Calculated properties

r²SCAN run on Zn3Y [Pnma, orthorhombic] finished: cell volume per atom = 18 Å^3/atom [experiment: volume 18.62 Å³/atom (diffraction)]
r²SCAN run on LiCuTe [F-43m] finished: cell volume per atom = 20 Å^3/atom
r²SCAN+rVV10 run on P2S3 [P21/c] finished: cell volume per atom = 23 Å^3/atom
HSE06+D3 run on TaLi2KTe4 [I-42m, tetragonal] finished: cell volume per atom = 31 Å^3/atom
r²SCAN run on ordered Hg0.5Cd0.5Te [P3m1, trigonal] finished: cell volume per atom = 35 Å^3/atom
r²SCAN run on Sn22AuBa3 [R3m, rhombohedral] finished: cell volume per atom = 35 Å^3/atom
r²SCAN+rVV10 run on YSr7O8 [Fm-3m, cubic] finished: cell volume per atom = 16 Å^3/atom
r²SCAN run on Be7MgO8 [P3m1, trigonal] finished: cell volume per atom = 7 Å^3/atom
r²SCAN run on ScI3 [R-3c] finished: cell volume per atom = 38 Å^3/atom
BEEF-vdW run on NbTiAlO6 [Pc, monoclinic] finished: cell volume per atom = 11 Å^3/atom
r²SCAN+rVV10 run on Ba3AsN [Pnma, orthorhombic] finished: cell volume per atom = 31 Å^3/atom
r²SCAN+rVV10 run on AlCd2CuTe4 [I-42m, tetragonal] finished: cell volume per atom = 31 Å^3/atom
r²SCAN run on Al4NiMo [F222, orthorhombic] finished: cell volume per atom = 14 Å^3/atom
rev-vdW-DF2 run on SF7B [P213, cubic] finished: cell volume per atom = 14 Å^3/atom [experiment: SF7B (Pnma): volume 13.77 Å³/atom (diffraction)]
HSE run on AgCuLi2H4 [I-42m, tetragonal] finished: cell volume per atom = 10 Å^3/atom
r²SCAN run on Be2Hf3C4 [R-3m, rhombohedral] finished: cell volume per atom = 11 Å^3/atom
r²SCAN+rVV10 run on Ru3YSi2 [Cccm, orthorhombic] finished: cell volume per atom = 16 Å^3/atom
r²SCAN+rVV10 run on Rb7Na3Er4IO3F21 [R3m, rhombohedral] finished: cell volume per atom = 17 Å^3/atom
r²SCAN run on YB2C2 [P4/mbm, tetragonal] finished: cell volume per atom = 10 Å^3/atom
r²SCAN run on TaO(AsO4) [P212121] finished: cell volume per atom = 15 Å^3/atom
r²SCAN+rVV10 run on Hf4GeSe9 [R-3m] finished: cell volume per atom = 26 Å^3/atom
r²SCAN run on RuErBa2O6 [Fm-3m, cubic] finished: cell volume per atom = 14 Å^3/atom
r²SCAN run on Pb3Tl2O4 [C2/c, monoclinic] finished: cell volume per atom = 25 Å^3/atom
r²SCAN run on DyZrPb [P4/nmm] finished: cell volume per atom = 27 Å^3/atom
r²SCAN run on MgCa2N2 [P21/c, monoclinic] finished: cell volume per atom = 16 Å^3/atom
r²SCAN run on IrTe2 [Pnma, orthorhombic] finished: cell volume per atom = 25 Å^3/atom [experiment: IrTe2 (C2): volume 23.77 Å³/atom (100 K, diffraction)]
r²SCAN+rVV10 run on SnInBiGeTe6 [R3, rhombohedral] finished: cell volume per atom = 34 Å^3/atom
r²SCAN run on Ba2RbGeO4F [I4/mcm, tetragonal] finished: cell volume per atom = 18 Å^3/atom
r²SCAN+U+rVV10 run on CuTeCl5 [P-1, triclinic] finished: cell volume per atom = 25 Å^3/atom
r²SCAN+rVV10 run on PtGeTe [Pca21, orthorhombic] finished: cell volume per atom = 21 Å^3/atom
rev-vdW-DF2 run on Ga2S3 [R-3m, rhombohedral] finished: cell volume per atom = 19 Å^3/atom [experiment: Ga2S3 (Cc): volume 21.34 Å³/atom (294 K, diffraction)]
r²SCAN+rVV10 run on Be3P2 [R32, rhombohedral] finished: cell volume per atom = 12 Å^3/atom